We ran GGA-PBEsol on KBe₂BO₃F₂ [R32] (external pressure of 5 GPa) and found that its mean atomic volume is 10 Å3/atom. Experimentally, KBe2BO3F2 (R-3c) at ambient pressure has a volume of 11.77 Å³/atom (298 K, diffraction).

We ran PBEsol+D3 on MgCdGa4O8 [F-43m] (remark: doubtful) and found that its reciprocal of the direction-averaged inverse hole effective mass is 0.985 m0.

When Y₂O₃ [R3̄c] is calculated with GGA-PBE, the min. optical phonon freq. at Γ (imag. as negative) is 143.5 cm-1, the mean clamped-ion dielectric constant is 4.141, the polarization-averaged long-wavelength refractive index is 2.035 and the ne − no is -0.058. In experiments on Y2O3 (Ia-3), the electronic permittivity is 3.64 and the refractive index is 1.92 (mean index).

When ReSTe [P6₃mc] is calculated with GGA-PBEsol (remark: doubtful: it includes the strain energy of another functional's geometry), the formation energy is -0.1 eV atom⁻¹.

When MgCdSn2O6 [R3] (-1% uniaxial strain along [1-100]) is calculated with GGA-PBEsol, the computed Eg (direct) is 1.816 eV.

We ran GGA-PBE on YMnB3C [Pbam] and found that its maximum local spin moment is 0.960 μB.

We ran r²SCAN on Na₂La₂Si₃O₁₀ [I4/mmm] (biaxially strained by -2.4% in the (001) plane, cell otherwise fixed) and found that its reciprocal of the direction-averaged inverse hole effective mass is 1.241 m0, its energy difference ΔE with respect to the unstrained lattice is 19.08 meV atom⁻¹ and its average in-plane stress (tensile positive) is -12.67 GPa.

When ordered Mg₀.₅Zn₀.₅O [P3m1] (ordered, space group P3m1, 12% unlike pairs) is calculated with GGA-PBEsol, the mean atomic volume is 12 Å3/atom.

When FeVO3 [R3c] (-1.5% biaxial strain in the (0001) plane) is calculated with r²SCAN, the a is 4.973 Å, the c is 13.78 Å, the crystallographic density Dx is 5.224 g/cm^3, the avg. NN distance rNN is 1.934 Å, the shortest center-to-vertex distance in the Fe coordination polyhedron is 1.978 Å and the first-shell Fe bond distance (max.) is 2.138 Å.

We ran PET-OMat-S (machine-learned potential) on YAg₂Al₃ [P6/mmm] (remark: without LO-TO splitting) and found that its highest-frequency Γ mode without LO–TO splitting is 319 cm-1.

We ran PBE+D3 on ordered CdSe₀.₅Te₀.₅ [P3m1] (biaxially strained by +1.6% in the (0001) plane, cell otherwise fixed) and found that its min. optical phonon freq. at Γ (imag. as negative) is 26.89 cm-1.

We ran MACE-MPA-0 (machine-learned potential) on Zr3O [P6322] (-1.5% uniaxial strain along [11-20]) and found that its mean atomic volume is 18 Å3/atom. Experiment gives unstrained Zr3O (R-3c) a volume of 17.83 Å³/atom (diffraction).